Benchmark for LuCo3B2 (P6/mmm)

Debye temperature. Calculations give 507 K with vdW-DF2, 576 K with DFT-r2SCAN, 568 K with PBE+D3, 556 K with optB86b-vdW, 583 K with r2SCAN+D4, 577 K with revPBE+D3, 563.2 K with DFT-PBEsol, 550 K with DFT-PBE, 518.6 K with PET-OMAD-S (machine-learned potential), 562 K with r2SCANh, 545 K with rVV10, 579 K with DFT (LDA), 559 K with LAK and 585 K with r2SCAN+D3. In the lab it is 476 K (calorimetric, specific heat).

Lattice constant a. Calculations give 4.875 Å with AM05, 4.961 Å with HSEsol, 5.032 Å with PBE0, 4.934 Å with DFT-r2SCAN, 4.846 Å with DFT (LDA), 5.002 Å with r2SCANh, 4.958 Å with r2SCAN+rVV10, 4.89 Å with DFT-PBEsol, 5.047 Å with vdW-DF2, 4.938 Å with optB88-vdW, 4.985 Å with RPBE, 4.908 Å with vdW-DF3-opt2, 5.037 Å with DFT-HSE06 and 4.948 Å with DFT-PBE. In the lab it is 4.959 Å (diffraction).

Band gap. Calculations give 0.00 eV with DFT-PBEsol, 0.00 eV with WC, 0.00 eV with DFT-HSE06, 0.00 eV with DFT-r2SCAN, 0.00 eV with PW91, 0.00 eV with revTPSS, 0.00 eV with PBEsol+DMFT, 0.00 eV with r2SCAN+rVV10, 0.00 eV with DFT-PBE, 0.00 eV with PBEsol+SOC, 0.00 eV with HSE12s, 0.00 eV with DFT (LDA) and 0.00 eV with LAK. Experiment gives 0 eV (a metal, no gap).

Volume. Calculations give 10.44 Å³/atom with DFT-r2SCAN, 10.6 Å³/atom with MACE-MPA-0 (machine-learned potential), 10.03 Å³/atom with DFT (LDA), 10.36 Å³/atom with r2SCAN+rVV10, 10.75 Å³/atom with BEEF-vdW, 11.04 Å³/atom with BLYP, 10.23 Å³/atom with PET-OMAD-S (machine-learned potential), 10.69 Å³/atom with r2SCANh, 10.46 Å³/atom with vdW-DF3-opt2, 10.96 Å³/atom with LAK, 10.28 Å³/atom with DFT-PBEsol, 10.26 Å³/atom with HSEsol, 10.64 Å³/atom with DFT-PBE and 10.9 Å³/atom with DFT-HSE06. Measurements give 10.77 Å³/atom (diffraction).

Lattice constant c. Calculations give 3.001 Å with DFT-PBE, 3.062 Å with vdW-DF2, 2.98 Å with DFT-PBEsol, 2.922 Å with r2SCAN+D4, 2.947 Å with DFT (LDA), 2.977 Å with DFT-HSE06, 2.932 Å with PBE0, 2.968 Å with revPBE+D3, 3.017 Å with optB88-vdW, 3.038 Å with BLYP, 2.959 Å with r2SCANh, 2.956 Å with DFT-r2SCAN, 2.923 Å with r2SCAN+rVV10 and 3.012 Å with optB86b-vdW. Experiment gives 3.035 Å (diffraction).